Calculated properties

hybrid DFT (HSE06) gives Ca2ZrO2Se2 in I4/mmm a calculated minimum direct energy gap of 2.945 eV, a Hill-averaged shear modulus G_H of 54.91 GPa, a VRH-averaged elastic modulus E of 134.3 GPa, an elastic stiffness constant C11 of 230.4 GPa, an elastic stiffness constant C12 of 73.95 GPa and an elastic stiffness constant C13 of 29.20 GPa.

TPSS predicts that KCN (potassium cyanide) in R3m (at 5 GPa) has a calculated minimum direct energy gap of 5.941 eV.

DFT (LDA) gives cubic cesium lead chloride (+1% uniaxial strain along [110]) a calculated minimum direct energy gap of 1.853 eV.

MN12-SX gives Pb2Zr3O8 in C2/m (+1.5% biaxial strain in the (010) plane, other dimensions held) a calculated minimum direct energy gap of 4.771 eV.

DFT (LDA) gives ordered Sn0.5Ge0.5O in Pc (+0.5% biaxial strain in the (010) plane) a calculated minimum direct energy gap of 1.941 eV.

WC predicts that RuIn3 in P42/mnm has a calculated minimum direct energy gap of 0.572 eV.

Experiment gives In0.5Ga0.5P (alloy, F-43m) a band gap of 1.9 eV (295 K). hybrid DFT (HSE06) gives ordered In0.5Ga0.5P in P3m1 a calculated minimum direct energy gap of 1.449 eV.

hybrid DFT (HSE06) predicts that SrCaO2 in R-3m (+1% biaxial strain in the (0001) plane) has a calculated minimum direct energy gap of 5.193 eV, a hole effective mass (harmonic mean over directions) of 0.925 m_0, a strain energy per atom of 1.981 meV atom⁻¹ and an average in-plane stress (σ_xx + σ_yy)/2 (tensile > 0) of 2.040 GPa.